First-principles data

formula  space group  system  functional  remark  result  measured
ReSTe  P63mc  sheet, 2 layers  PBE+D3(BJ)  -  energy of cleavage 0.71 J/m²  -
CoNiGeSi (1 0 0) surface  No. 4  9.2 Å thick film  GGA-PBEsol  doubtful: it includes the strain energy of another functional's geometry  surface formation energy 1.46 J/m²  -
rock-salt yttrium antimonide  -  -  SevenNet-0 (machine-learned potential)  -  volume per atom 30.1 Å3/atom  volume = 29.28 Å³/atom (diffraction)
Ga3As2Bi  I-4m2  (100) surface, 4.2 Å film  GGA-PBE  -  average nearest-neighbor distance ⟨d_NN⟩ 2.488 Å; slab thickness between the outermost nuclei 4.417 Å; shortest interatomic distance 2.426 Å  -
bismuth telluroiodide  No. 156  two-dimensional crystal, 2 monolayers  PET-OMat-S+D3(BJ) (machine-learned potential)  -  energy of cleavage 0.29 J/m²  -
Ge3Si2C  No. 44  neutral Ge monovacancy (V_{Ge}) (next to 4 Si), 30-atom cell, chemical potentials of the pure elements  GGA-PBE  doubtful: it includes the strain energy of another functional's geometry  energy of formation 0.45 eV  -
In2Al2P3As  Pmm2  -  HSE06@PBE  -  calculated E_g 1.86 eV  -
Sn4GeSeTe4 (11-20) surface  No. 160  6.6 Å thick film  LDA  -  calculated E_g 0.50 eV  -
manganese disulfide  No. 2  two-dimensional crystal, 2 monolayers  LDA  -  ionization potential (IP) 5.68 eV  -
TaVN2  No. 44  -  GGA-PBEsol  -  formation enthalpy -1.36 eV atom⁻¹  -
SnPtS2Se2  P3m1  -  r2SCAN+D3(BJ)  -  lattice constant a 3.679 Å; lattice parameter c 23.08 Å  -
PbSeO3  P21/m  sheet, 1 layer  PBE+rVV10L  doubtful  harmonic mean of the directional hole effective masses 2.381 mₑ  -
TiPdSi2  No. 26  -  PET-OMAD-S (machine-learned potential)  -  Voigt–Reuss–Hill shear modulus 45.91 GPa; Hill Young's modulus E_H 124.7 GPa  -
CoNiB2  No. 38  -  GGA-PBE  -  lattice constant a 2.989 Å; b-axis lattice constant 2.922 Å; lattice parameter c 7.270 Å; density 7.283 g/cm^3; average nearest-neighbor distance ⟨d_NN⟩ 1.944 Å; shortest interatomic distance 1.806 Å  -
rock-salt rubidium chloride (0 0 1) surface  No. 225  16.3 Å thick film  HSE06@PBE  -  calculated min. direct gap 6.091 eV  bulk RbCl (NaCl type, Fm-3m): band gap = 8.2 eV
TaSiC2  No. 160  N at the C position (N_{C}) (next to 3 Si and 1 Ta), 1 of 14 replaced  GGA-PBEsol  -  near-Fermi-level density of states (DOS, window half-width ≈ 0.4 eV) 0.357 states/eV per atom  -